Simulation summary

When orthorhombic barium disilicide is calculated with DD-r²SCANH with spin-orbit coupling, the calculated bandgap is 1.40 eV. Experimentally, it has a band gap of 1.3 eV (orthorhombic, BaSi2 type, 300 K, indirect; one of two listed values).
When potassium triniobate (KNb$_3$O$_8$) [P2$_1$/m] is calculated with HSE06 hybrid DFT, the net magnetic moment μ is 0.00 μB/atom.
When C2 Te1 Tm2 [C2/m] is calculated with r²SCAN+rVV10, the ρ$_{calc}$ is 8.75 g/cm^3, the energy relative to competing phases is -17 meV atom⁻¹ and the total DOS at the Fermi energy is 0.33 per eV per atom.
We ran r2SCAN meta-GGA on the (210) surface plane of TiRhAs (titanium rhodium arsenide) [Pnma] and found that its electron work function is 4.37 eV.
We ran r2SCAN meta-GGA on K3AuTe (001) [Pnma, No. 62] and found that its specific surface energy is 0.19 J m⁻².
When the K-Au-In compound KAu$_3$In$_4$ [P4/mmm] is calculated with r²SCAN+rVV10, the ρ$_{calc}$ is 9.20 g/cm^3, the energy relative to competing phases is 26 meV atom⁻¹, the cohesive energy per atom is 3.17 eV per atom and the total DOS at the Fermi energy is 0.39 per eV per atom.
We ran r2SCAN meta-GGA on the (011) surface plane of Tb-Rh-Cd compound Tb$_6$RhCd$_5$ [Immm] and found that its electron work function is 3.31 eV.
When Pt$_7$CdSi$_2$ (platinum cadmium silicide) [I4/mmm] is calculated with r2SCAN meta-GGA, the formation energy is -0.59 eV per atom.
We ran r2SCAN meta-GGA on Cs2 In2 O16 Te6 [P$\bar{1}$] and found that its volume per atom is 18.4 Å³/atom. As measured, Cs2 In2 O16 Te6 (P-1) has a volume of 17.95 Å³/atom (298 K, diffraction).
We ran r²SCAN+rVV10 on zinc-blende magnesium telluride and found that its volume per atom is 33.5 Å³/atom. Experiment gives MgTe (P63mc) a volume of 32.42 Å³/atom (diffraction).
When the Sc-Ag-In compound ScAg$_2$In$_4$ [P4/mmm] is calculated with phonons alone in r²SCAN, at 300 K, the conduction-electron mean free path at 300 K calculated with r2SCAN plus any correction for spin-orbit interaction is 10.6 nm and the resistivity due to phonon scattering at 300 K, calculated with the r2SCAN functional and any correction for spin-orbit interaction is 16.92 μΩ-cm.
When Cu$_2$BeSnS$_4$ (copper beryllium tin sulfide) [I$\bar{4}$2m] is calculated with HSE06 hybrid DFT, the calculated minimum direct energy gap is 1.16 eV.